DFT results

| Formula | Space group | System | Method | Remark | Calculated bandgap energy [eV] | experiment |
|---|---|---|---|---|---|---|
| HfIr<sub>2</sub>Ga | I4/mmm | under biaxial strain of -1.6% in the (001) plane | HSE06 | - | 0.00 | - |
| RbLi2BiBr3Cl3 | P1 | (100)-plane biaxial strain: -0.5% | r2SCAN+D3(BJ) | - | 4.00 | - |
| Ti<sub>2</sub>MoAlC<sub>2</sub> | P3m1 | - | LDA | - | 0.00 | - |
| KNa<sub>2</sub>TlBr<sub>3</sub>Cl | Pm | - | HSE03 | - | 4.24 | - |
| AlB<sub>3</sub>N<sub>4</sub> | P-43m | - | GLLB-SC | - | 5.88 | - |
| ScGaN<sub>2</sub> | Pmn2<sub>1</sub> | same cell size and shape as ScInN<sub>2</sub> | HSE06 | - | 2.94 | - |
| SnSi<sub>5</sub> | I-4m2 | +3.6% uniaxial deformation along [110] | HSE06 | - | 0.72 | - |
| Ti<sub>2</sub>HfNbRu<sub>4</sub> | P4/mmm | - | HSE06 | - | 0.00 | - |
| Sc<sub>2</sub>InN<sub>3</sub> | Immm | 15 GPa | HSE06 | - | 2.21 | - |
| SnGeSi<sub>2</sub>O<sub>8</sub> | P2/m | - | PBE0 | - | 5.33 | - |
| AgInTe2 | I-42d | +1.5% uniaxial strain along [110] | PBEsol | doubtful: the gap is so narrow that the bands may be crossed or inverted | 0.07 | unstrained AgInTe2 (I-42d): band gap 0.96 eV |
| CdPb<sub>4</sub>S<sub>5</sub> | Immm | - | N12-SX | - | 1.23 | - |
| Hf<sub>2</sub>ZrSiO<sub>8</sub> | I-42m | - | HISS | - | 6.84 | - |
| tetragonal molybdenum digermanide | - | -3.6% uniaxial deformation along [100] | LDA | - | 0.00 | unstrained MoGe2 (phase not stated): band gap 0 eV (metallic, no gap) |
| CuBiS2 | Pnma | -2.4% uniaxial strain along [001] | HSE06 | - | 1.24 | unstrained CuBiS2 (Pnma): band gap 1.65 eV |
| TiSiC2 | P3m1 | at 6 GPa | DD-r2SCANH | - | 1.53 | - |
| tin diselenide (SnSe<sub>2</sub>) | I-42d | - | DD-r2SCANH | - | 2.55 | SnSe2 (P-3m1): band gap 1.02 eV |
| CaZn<sub>5</sub>S<sub>4</sub>Se<sub>2</sub> | P3m1 | - | HSE06 | - | 2.49 | - |
| Mg2Cd3S3Se2 | R3m | - | optB88-vdW | - | 0.83 | - |
| SrMg4SO4 | C2/m | - | HSE06 | - | 3.19 | - |
| wurtzite AlP | P63mc | +2% biaxial strain in the (0001) plane | PBEsol | - | 1.66 | unstrained AlP (F-43m): band gap 2.43 eV |
| InAsO4 | I41/a | - | r2SCANh | - | 3.34 | - |
| Ca<sub>2</sub>Rh<sub>3</sub>Mg | R-3m | - | PBEsol | - | 0.00 | - |
| Ag<sub>2</sub>ZnCl<sub>4</sub> | I-42m | - | HSEsol | - | 3.70 | - |